Calculated properties

According to DFT (r2SCAN), ordered Sr0.25Ca0.75Po [Pm-3m] (+1.5% biaxial strain in the (110) plane) has an absorption edge at α = 10 μm⁻¹ of 2.838 eV, a reflectance R at λ = 589 nm of 24.41 %, a 589 nm refractive index of 2.953, an extinction coefficient at 589 nm of 0.005, a 193 nm refractive index of 1.246 and an extinction coefficient at 193 nm of 2.342.
At the DFT (r2SCAN) level, Hf1 O10 Sn1 Zr3 [R3m] shows a harmonic mean of the directional hole effective masses of 0.872 m₀.
At the SevenNet-0 (machine-learned potential) level, Nb1 O8 Ta1 Y2 [P2] (remark: without LO-TO splitting) shows an ω_max(Γ) of 775 cm⁻¹.
According to r²SCAN+rVV10, Ba2 Sc1 Se4 [I4/mmm] (remark: doubtful: the average over energy may be far from the value at the Fermi level itself, and can even change the other way) has a DOS within ~0.2 eV of E_F of 1.028 states/eV per atom.
At the PET-MAD-S 1.6+D3(BJ) (machine-learned potential) level, C6H5N3OS [P21] (remark: without LO-TO splitting) shows an ω_max(Γ) of 3197 cm⁻¹.
At the DFT (r2SCAN) level, nickel disulfide (NiS2) [Pnnm] shows an a of 4.575 Å, a cell parameter along the b axis of 5.571 Å, a unit-cell edge length c of 3.506 Å, a density of 4.564 g/cm³ and a nearest-neighbor distance averaged over all atoms of 2.150 Å. Experiment gives NiS2 (Pa-3) a density of 4.45 g/cm³ (pycnometry).
At the r²SCAN+D3(BJ) level, O8 Rh1 S1 Se1 [Cm] (at 4 GPa) shows a net magnetization of 0.09 Bohr magnetons per atom.
At the mBJ level, MgHfSi2O7 [C2] shows a CBM effective mass of 1.55 m₀.
At the BEEF-vdW level, Zr3MoC4 [R-3m] shows a formation energy from the elements of -0.68 eV per atom.
At the DFT (PBEsol) level, Hg3SeTe2 [I-4m2] (at 2 GPa) shows a min. optical phonon freq. at Γ (imag. as negative) of 11.24 cm⁻¹.
According to DFT (r2SCAN), Au2 Ca1 Ge1 S2 Se2 [P2_12_12] has a formation energy from the elements of -0.74 eV per atom.
At the PET-OMat-S (machine-learned potential) level, Nb5Ir7 [Pmm2] (+3.6% biaxial strain in the (001) plane) shows a cell volume per atom of 16.6 Å3/atom.
At the HSE06+D3 level, C5H6N2S5 [P-1] (remark: doubtful) shows a harmonic mean of the directional hole effective masses of 4.962 m₀.
At the GW (G0W0 from PBE) level, SnGe3O8 [C2/m] (+2% uniaxial strain along [100], other dimensions held) shows a calculated direct gap E_g,dir of 2.897 eV.
According to rVV10, Fe [Fm-3m] has a cell volume per atom of 10.7 Å3/atom. As measured, it has a volume of 11.58 Å³/atom (diffraction).
According to DFT (r2SCAN), Co4 P1 Si3 Y2 [P4mm] has a DOS within ~0.2 eV of E_F of 0.461 states/eV per atom, a spin polarization around the Fermi energy of 28.90 % and a maximum atom-resolved spin moment of 0.659 μ_B.
At the hybrid DFT (HSE06) level, La2 Mg1 O6 Sn1 [R-3] shows a CBM effective mass of 0.64 m₀.
At the DFT (r2SCAN) level, K3Na2AuO2Te [P-4m2] shows a CBM effective mass of 1.03 m₀.
According to DFT (PBEsol), Ni1 P3 Rh4 Sr2 [P-4m2] (-1% biaxial strain in the (100) plane) has a cell volume per atom of 16.2 Å3/atom.
At the MACE-MPA-0 (machine-learned potential) level, Ge4 Ir1 Pd3 [C2/m] shows a min. optical phonon freq. at Γ (imag. as negative) of -50.67 cm⁻¹.
According to r²SCAN+rVV10, C4H8CuN2O4 [P21/c] has a maximum atom-resolved spin moment of 0.635 μ_B.
According to DFT (PBEsol), Cr3 Cu2 S8 V1 [R-3m] has a compression modulus of 105 GPa.
According to DFT-LDA, phenanthrene (C14H10) (at 3 GPa) has a calculated band gap E_g of 2.48 eV.
At the MACE-MPA-0 (machine-learned potential) level, Cu1 Nb1 Se3 [C2/m] shows a min. optical phonon freq. at Γ (imag. as negative) of -54.45 cm⁻¹.